Simulation summary

At the r²SCAN level, HfSc5Ru4Ni2 (I4/mmm, #139) shows a volume of 16.1 A^3/atom.

According to PET-OMat-S (machine-learned potential), Au6CuIn2 (P42/mnm, #136) has a volume of 18.1 A^3/atom.

At the GGA-PBEsol level, Ba2Ga2Al2Se5S3 (P1) shows a volume of 26.9 A^3/atom.

At the PET-OMat-S (machine-learned potential) level, ordered Hf0.5Zr0.5N (P63/mmc, #194) shows a volume of 12.0 A^3/atom.

At the GGA-PBEsol level, BaMg2AgSi (I4mm, #107) shows a volume of 24.4 A^3/atom.

According to MACE-MPA-0 (machine-learned potential), La2AgNi3As4 (P-4m2, #115) has a volume of 18.4 A^3/atom.

At the GFN1-xTB (tight binding) level, AlGa4NP4 (Cm, #8) shows a volume of 20.2 A^3/atom.

According to PBE0-1/3, Ba2AuAs (Fm-3m, #225) has a volume of 31.9 A^3/atom.

At the r²SCAN level, ZrMoGe (Pnma, #62) shows a volume of 17.5 A^3/atom.

According to GGA-PBEsol, MgCdZn4S6 (Cm) has a volume of 20.6 A^3/atom.

At the LAK level, half-Heusler HfIrAs shows a volume of 19.2 A^3/atom.

According to GGA-PBEsol, ordered Sn0.5Si0.5N (Ima2, #46) has a volume of 12.5 A^3/atom.

According to GGA-PBEsol, NbCoAl (Pnma, #62) has a volume of 14.1 A^3/atom.

At the r²SCAN level, Mn2Fe5Co (I4mm, #107) (remark: doubtful) shows a volume of 12.3 A^3/atom.

At the r²SCAN level, OsAl2B2 (P4/mbm, #127) shows a volume of 10.4 A^3/atom.

According to r²SCAN, Cu3AgHg2Sn2S4Se4 (P1) has a volume of 23.7 A^3/atom.

At the r²SCAN level, Y2CoNiSn (Pm) shows a volume of 20.1 A^3/atom.

According to GFN1-xTB (tight binding), NaSi6 (Cmcm, #63) has a volume of 20.3 A^3/atom.

According to r²SCAN, ordered Mg0.2Cd0.8S0.6Te0.3Se0.1 (Pm, #6) has a volume of 28.1 A^3/atom.

According to GGA-PBEsol, ordered CaZn0.5Cd0.5As0.75P0.25 (Pm, #6) has a volume of 23.3 A^3/atom.

When SrZnO2 (Pnma) is measured, the volume is 13.90 Å³/atom (diffraction). According to rigid-ion Morse (force field), SrZnO2 (strontium zinc oxide) (P3121, #152) has a volume of 15.5 A^3/atom.

At the vdW-DF2 level, ZrClBr2 (Cmcm, #63) shows a volume of 31.6 A^3/atom.

According to r²SCAN, V5CrPd2 (P-4m2, #115) (remark: doubtful: the cells may be in different spin or electronic states, so their differences needn't come from the stated change) has a volume of 13.8 A^3/atom.

At the GGA-PBEsol level, ordered WRu3Si1.5Ge0.5 (I4mm, #107) shows a volume of 13.2 A^3/atom.

According to r²SCAN, Ag4CuAuN2Te8 (P-4, #81) has a volume of 26.2 A^3/atom.

According to SevenNet-l3i5 (machine-learned potential), CaMgYZn (F-43m, #216) has a volume of 26.0 A^3/atom.

At the MACE-MPA-0 (machine-learned potential) level, NpPd2Si2 (I4/mmm, #139) (remark: not the ground state) shows a volume of 17.2 A^3/atom.

At the DFT-LDA level, RuCo2NiAl4 (P4/mmm, #123) shows a volume of 11.6 A^3/atom.

At the PET-OMAD-S+D3(BJ) (machine-learned potential) level, Ga2Te5 (digallium pentatelluride) (C2/m, #12) shows a volume of 28.1 A^3/atom.

At the GGA-PBEsol level, NiAlGe (F-43m, #216) shows a volume of 14.5 A^3/atom.

At the SevenNet-0 (machine-learned potential) level, Co3Si (I4/mmm) shows a volume of 10.7 A^3/atom.

At the r²SCAN level, MnZn11Ga (Cm) shows a volume of 15.3 A^3/atom.